Simulation summary

PBEsol predicts that Zr3As (space group P42/n, tetragonal) has a resistivity at 300 K with current parallel to a of 250 μΩ·cm and a c-axis resistivity at 300 K of 200 μΩ·cm.
PBEsol gives Mn4CoAl5 (space group P4/mmm) a resistivity at 300 K with current parallel to a of 17 μΩ·cm and a c-axis resistivity at 300 K of 26 μΩ·cm.
r²SCAN predicts that V2WMo2 (space group R-3m, rhombohedral) has a resistivity at 300 K with current parallel to a of 6.9 μΩ·cm and a c-axis resistivity at 300 K of 8.4 μΩ·cm.
PBEsol with spin–orbit coupling gives ThNi2B2C (space group I4/mmm, tetragonal) a resistivity at 300 K with current parallel to a of 20 μΩ·cm and a c-axis resistivity at 300 K of 33 μΩ·cm.
r²SCAN predicts that HfZrC2 (space group P4/mmm, tetragonal) has a resistivity at 300 K with current parallel to a of 17 μΩ·cm and a c-axis resistivity at 300 K of 16 μΩ·cm.
r²SCAN predicts that Y3RhIn5 (space group P-62m, hexagonal) has a resistivity at 300 K with current parallel to a of 25 μΩ·cm and a c-axis resistivity at 300 K of 32 μΩ·cm.
r²SCAN gives CaCu5-type SrCu5 a resistivity at 300 K with current parallel to a of 14 μΩ·cm and a c-axis resistivity at 300 K of 6.8 μΩ·cm.
r²SCAN gives Lu2Cu2In (space group P4/mbm, tetragonal) a resistivity at 300 K with current parallel to a of 40 μΩ·cm and a c-axis resistivity at 300 K of 19 μΩ·cm.
r²SCAN predicts that BaNb7O9 (space group P4/mmm, tetragonal) has a resistivity at 300 K with current parallel to a of 27 μΩ·cm and a c-axis resistivity at 300 K of 110 μΩ·cm.
r²SCAN gives SrAu4Cd2 (space group I4/mmm, tetragonal) a resistivity at 300 K with current parallel to a of 12 μΩ·cm and a c-axis resistivity at 300 K of 18 μΩ·cm.
PBEsol predicts that Co8Sn (space group I4/mmm, tetragonal) has a resistivity at 300 K with current parallel to a of 5.9 μΩ·cm and a c-axis resistivity at 300 K of 6.1 μΩ·cm.
r²SCAN predicts that LaNiCu4 (space group P-6m2, hexagonal) has a resistivity at 300 K with current parallel to a of 32 μΩ·cm and a c-axis resistivity at 300 K of 13 μΩ·cm.
r²SCAN gives MoSi2-type Ti2Zn (space group I4/mmm) a resistivity at 300 K with current parallel to a of 41 μΩ·cm and a c-axis resistivity at 300 K of 57 μΩ·cm.
r²SCAN predicts that delafossite palladium cobaltate has a resistivity at 300 K with current parallel to a of 3.5 μΩ·cm and a c-axis resistivity at 300 K of 950 μΩ·cm. As measured, CoPdO2 (R-3m) has a resistivity of 3.1 μΩ cm (delafossite 3R, in the basal plane, 295 K, four-wire transport on focused-ion-beam-patterned crystal) and a resistivity of 2100 μΩ cm (delafossite, along c, 298 K).
PBEsol with spin–orbit coupling predicts that Sr2Pt2Cu (space group Immm, orthorhombic) has a resistivity at 300 K with current parallel to a of 18 μΩ·cm, a b-axis resistivity at 300 K of 12 μΩ·cm and a c-axis resistivity at 300 K of 24 μΩ·cm.
r²SCAN predicts that Er2CdGe2 (space group P4/mbm, tetragonal) has a resistivity at 300 K with current parallel to a of 41 μΩ·cm and a c-axis resistivity at 300 K of 31 μΩ·cm.
r²SCAN predicts that L11 PtCu (space group R-3m, rhombohedral) has a resistivity at 300 K with current parallel to a of 2.9 μΩ·cm and a c-axis resistivity at 300 K of 4.8 μΩ·cm.
PBEsol with spin–orbit coupling predicts that W3Mo (space group P4/mmm, tetragonal) has a resistivity at 300 K with current parallel to a of 6.0 μΩ·cm and a c-axis resistivity at 300 K of 5.9 μΩ·cm.
r²SCAN gives DyPtAs (space group P63/mmc, hexagonal) a resistivity at 300 K with current parallel to a of 49 μΩ·cm and a c-axis resistivity at 300 K of 40 μΩ·cm.
r²SCAN predicts that CaNiAl9 (space group P63/mmc) has a resistivity at 300 K with current parallel to a of 18 μΩ·cm and a c-axis resistivity at 300 K of 14 μΩ·cm.
r²SCAN gives TiTaC2 (space group R-3m, rhombohedral) a resistivity at 300 K with current parallel to a of 16 μΩ·cm and a c-axis resistivity at 300 K of 15 μΩ·cm.
r²SCAN predicts that SrCaNi2In4 (space group Amm2, orthorhombic) has a resistivity at 300 K with current parallel to a of 14 μΩ·cm, a b-axis resistivity at 300 K of 19 μΩ·cm and a c-axis resistivity at 300 K of 32 μΩ·cm.
r²SCAN predicts that Ni6BP2 (space group P-62m, hexagonal) has a resistivity at 300 K with current parallel to a of 10 μΩ·cm and a c-axis resistivity at 300 K of 17 μΩ·cm.
r²SCAN predicts that Ti3VC4 (space group Cmmm, orthorhombic) has a resistivity at 300 K with current parallel to a of 26 μΩ·cm, a b-axis resistivity at 300 K of 21 μΩ·cm and a c-axis resistivity at 300 K of 27 μΩ·cm.